Calculated properties

| Compound | Symmetry | measured | Theory | Result |
|---|---|---|---|---|
| CsBa3GeCl3 | Pmmm | - | HSEsol | calculated Eg^dir 0.33 eV; crystal density 4.09 g cm⁻³; E_compound − E_competing phases 34 meV per atom |
| La2GeI2 | P-3m1 | volume 37.29 Å³/atom (diffraction) | DFT-r2SCAN | mean atomic volume 39 Å³ per atom |
| RbMg2PS | I4mm | - | DFT-r2SCAN | crystal density 2.50 g cm⁻³ |
| double perovskite Sr2FeSbO6 | P21/c | - | DFT-PBE | mean atomic volume 13 Å³ per atom |
| potassium perrhenate (KReO4) | Cmcm | KReO4 (I41): volume 16.84 Å³/atom (diffraction) | r2SCAN+rVV10 | mean atomic volume 18 Å³ per atom |
| ScCr4Fe8 | I4/mmm | - | DFT-PBEsol | crystal density 7.85 g cm⁻³; density of states at the Fermi energy 1.25 per eV per atom |
| LiMnGaAs2 | Pmmn | - | r2SCAN+rVV10 | magnetization M 0.0 μ_B/atom |
| Ca2Pd4GeAs | Pmn21 | - | DFT-PBEsol | formation energy -0.8 eV per atom |
| AlU3O6(OH)6 | R-3 | - | PET-OMat, quasi-harmonic to first order, on a structure that the potential relaxed and DFT didn't | MLIP-predicted CLTE at room temperature, averaged over the three axes 13.2 10⁻⁶/K; mean αL (ML potential, 300–1000 K) 16.0 10⁻⁶/K; thermodynamic Grüneisen parameter at room temperature computed with a machine-learned interatomic potential 0.75; αV KT (300 K, ML potential) 1.75 MPa/K; linear thermal expansion coefficient along the a axis at room temperature from a machine-learning potential 13.6 10⁻⁶/K; b-axis CTE at room temperature (ML potential) 13.6 10⁻⁶/K |
| Hf3SbN | Cmcm | - | r2SCAN+rVV10 | crystal density 12.88 g cm⁻³; E_coh per atom 6.64 eV per atom; density of states at the Fermi energy 0.28 per eV per atom |
| Mg2PtCuIn2 | F222 | - | DFT-PBE | magnetization M 0.0 μ_B/atom |
| KZn2Sb2 | P-3m1 | - | DFT-r2SCAN | calculated band-gap energy 0.0 eV |
| NaFeIr2O8 | P2 | - | r2SCAN+U | magnetization M 0.0 μ_B/atom |
| Na2Pt(OH)6 | P-3 | - | r2SCAN+rVV10 | crystal density 4.37 g cm⁻³; E_compound − E_competing phases -34 meV per atom; E_coh per atom 3.86 eV per atom |
| LiTe | P63/mmc | - | DFT-r2SCAN | crystal density 4.31 g cm⁻³; E_compound − E_competing phases 87 meV per atom; E_coh per atom 2.73 eV per atom; density of states at the Fermi energy 0.34 per eV per atom |
| Mn3Pt4Ga | P4/mmm | - | DFT-PBE | mean atomic volume 15 Å³ per atom |
| LiNbNi2As2 | R3m | - | DFT-r2SCAN | magnetization M 0.0 μ_B/atom |
| ordered NaBr0.5Cl0.5 | R-3m | - | DFT-PBE | shear modulus μ 12.6 GPa; elastic modulus 32 GPa |
| CsGaSe3 | P21/c | - | r2SCAN+rVV10 | crystal density 4.60 g cm⁻³; E_compound − E_competing phases 5 meV per atom; E_coh per atom 3.32 eV per atom |
| W4GeTe | Pmma | - | DFT-PBE | magnetization M 0.0 μ_B/atom |
| SiPN3 | Pna21 | - | DFT-r2SCAN | mean atomic volume 11 Å³ per atom |
| MnGa2 | P4/mmm | - | DFT-PBE | crystal density 7.08 g cm⁻³; E_compound − E_competing phases 25 meV per atom; E_coh per atom 3.17 eV per atom; density of states at the Fermi energy 0.43 per eV per atom |
| RbEuGdS3 | P3m1 | - | DFT-PBE | crystal density 4.91 g cm⁻³; E_compound − E_competing phases 36 meV per atom; E_coh per atom 4.53 eV per atom |
| Y2SiIBr | P3m1 | - | r2SCAN+rVV10 | crystal density 4.49 g cm⁻³; E_compound − E_competing phases 4 meV per atom; E_coh per atom 4.76 eV per atom |